Calculated properties

Calculations on Si5GeP8 [Cc] with HSE06 yield a calculated E$_{g}$^dir of 1.193 eV.

Calculations on Bi4 Cd5 Sr1 [P$\bar{3}$m1] (uniaxial strain ∥ [11$\bar{2}$0]: +1%, transverse dimensions constant) with PBEsol yield a density of states within about 0.2 eV of the Fermi energy of 0.277 states/eV per atom, an E$_{strain}$ of 0.282 meV per atom and a tension-positive uniaxial stress of 0.540 GPa.

Calculations on C$_{2}$H$_{4}$N$_{2}$O$_{2}$ [P2$_{1}$/c] (at 3 gigapascals) with HLE17 yield a m$_{e}$* of 1.76 m₀.

With PBEsol, we obtain for Ga1 N6 Sc4 Y1 [P3m1] an elastic constant C$_{33}$ of 411.6 GPa, an elastic constant C$_{44}$ of 110.5 GPa, a ν$_{VRH}$ of 0.250, a longitudinal wave speed c$_{L}$ in a polycrystal of 8.456 km/s, a speed of sound (shear waves, polycrystal) of 4.884 km/s and a Debye temperature derived from elastic moduli of 718.2 K.

With r²SCAN, we obtain for ordered Hf$_{0.5}$Zr$_{0.5}$O$_{2}$ [I4$_{1}$/a] (+1% biaxial strain parallel to (001)) an E$_{strain}$ of 3.761 meV per atom and a mean biaxial stress (tension positive) of 5.817 GPa.

With HSE06, we obtain for Ba2 P2 Zn1 [Cmc2$_{1}$] a calculated E$_{g}$^dir of 1.126 eV.

Calculations on tetragonal InTe [I4/mcm] (-1.6% biaxial strain parallel to (100)) with r²SCANh yield an atomic volume of 32.6 Å³ per atom. When unstrained InTe (Fm-3m) is measured, the volume is 29.22 Å³/atom (diffraction).

With PBEsol, we obtain for BaLaKS3 [Cmcm] (on the lattice of BaLaAgS3) a Debye temperature derived from elastic moduli of 225.2 K.

Calculations on C$_{12}$H$_{12}$Sb$_{2}$S$_{2}$ [P$\bar{1}$] (at 3 gigapascals) with rVV10 yield an atomic volume of 10.8 Å³ per atom.

With EAM (force field), we obtain for Co6 Ni4 Pd1 Pt3 [P1] (remark: without LO-TO splitting) a maximum zone-center phonon frequency (no LO-TO splitting) of 281 cm⁻¹.

Calculations on Ba1 Cu2 Eu1 F2 Se2 [P4mm] (+2% (001) biaxial strain, out-of-plane dimension fixed) with r²SCAN yield a largest local magnetic moment (spin contribution) of 6.574 μ_B.

Calculations on C12H10AgN12 [P-1] with HSE06+D3(BJ) (remark: doubtful: the cells may be in different spin or electronic states, so their differences needn't come from the stated change) yield a calculated electronic band gap of 0.00 eV.

With r²SCAN, we obtain for ordered Sn$_{0.5}$Ge$_{0.5}$Si$_{2}$C$_{2}$ [Cm] (-2.4% biaxial strain parallel to (010)) an atomic volume of 12.7 Å³ per atom.

With r²SCAN, we obtain for As1 B1 Ga1 P1 [R3m] (-1.2% biaxial strain parallel to (0001)) a min. optical phonon freq. at Γ (imag. as negative) of 106.9 cm⁻¹.

With HSE06, we obtain for Au3 Co2 Fe2 Pt5 [Cm] (remark: doubtful: it includes the strain energy of another functional's geometry) a formation energy of -0.28 eV/atom.

Calculations on ordered Hg$_{0.75}$Cd$_{0.25}$S$_{0.5}$Se$_{0.5}$ [Cmm2] with PET-MAD-S 1.6 (machine-learned potential) (remark: without LO-TO splitting) yield a maximum zone-center phonon frequency (no LO-TO splitting) of 255 cm⁻¹.

With PBEsol, we obtain for Ba2 Eu1 Sb2 [P$\bar{3}$m1] a ρ of 5.584 g/cm^3, an avg. NN distance r$_{NN}$ of 3.397 Å, an a-axis lattice constant of 5.642 Å, a c-axis length of 7.229 Å and a mean bond length between the Eu site and its 12 nearest neighbours of 3.745 Å.

Calculations on ordered CsAl$_{0.5}$In$_{0.5}$C$_{2}$O$_{6}$ [P$\bar{1}$] (with the lattice vectors of Cs$_{2}$AlGaC$_{4}$O$_{12}$) with DD-r²SCANH yield a calculated electronic band gap of 8.11 eV.

Calculations on face-centered cubic Xe with r²SCAN+D3(BJ) yield a directionally averaged hole effective mass (harmonic mean) of 1.520 m₀.

Calculations on Ag2 Co1 Cu1 Sn4 [P3m1] with PBEsol yield an atomic volume of 19.7 Å³ per atom.

With PET-OMat-S (machine-learned potential), we obtain for Cu5 Rh1 [P4/mmm] an atomic volume of 12.3 Å³ per atom.

With MACE-MPA-0 (machine-learned potential), we obtain for In6 O12 W1 [R$\bar{3}$] (+2.4% (10$\bar{1}$0) biaxial strain, out-of-plane dimension fixed) an E$_{strain}$ of 15.24 meV per atom and a mean biaxial stress (tension positive) of 7.406 GPa.

Calculations on Ni3CoSn3 [Cm] with r²SCAN (remark: doubtful: it includes the strain energy of another functional's geometry) yield a formation energy of 0.02 eV/atom.

Calculations on Cr1 Mn1 V8 [C2/m] with MACE-MPA-0 (machine-learned potential) yield a VRH shear modulus G of 62.14 GPa, a VRH-averaged elastic modulus E of 169.6 GPa, a ν$_{VRH}$ of 0.364, a longitudinal wave speed c$_{L}$ in a polycrystal of 6.613 km/s, a speed of sound (shear waves, polycrystal) of 3.054 km/s and a Debye temperature derived from elastic moduli of 437.6 K.

With LDA, we obtain for Pb3ZnS2Te2 [P3m1] a m$_{e}$* of 0.42 m₀.

Calculations on Bi1 In2 Ir1 O8 [Cmmm] with r²SCAN yield a formation energy of -1.30 eV/atom.

With PBEsol, we obtain for K2MoOCl5 [I4mm] a calculated electronic band gap of 0.48 eV.

Calculations on C1 Ge3 Pb2 [Cm] with PBEsol yield an atomic volume of 23.8 Å³ per atom.

With PBEsol, we obtain for O6 Sn1 Sr2 Zr1 [P4/mmm] a lowest photon energy hν with α ≥ 10 μm⁻¹ of 4.471 eV, a reflectivity R(λ = 589 nm) of 13.88 %, a RI at 589 nm of 2.188, an imaginary part of the refractive index at 589 nm of 0.000, a RI at 193 nm of 2.215 and an imaginary part of the refractive index at 193 nm of 1.372.

With r²SCAN, we obtain for In4 Ni3 Sn1 [P4mm] (uniaxial strain ∥ [110]: +2.25%) an atomic volume of 18.3 Å³ per atom.

With HSE06+D3, we obtain for 1T-HfSe$_{2}$ an a-axis lattice constant of 3.736 Å, a c-axis length of 6.332 Å, a ρ of 7.300 g/cm^3, an avg. NN distance r$_{NN}$ of 2.660 Å, a shortest Se nearest-neighbour distance of 2.660 Å and a longest Se–X distance (X = first-shell neighbor) of 2.660 Å. Measurements on it find a = 3.742, c = 6.16 Å and a density of 7.46 g/cm³.

Calculations on Mg4 Pt2 Sr1 Y1 [Amm2] (uniaxial strain ∥ [100]: +2%) with HSE03 yield a calculated electronic band gap of 0.00 eV.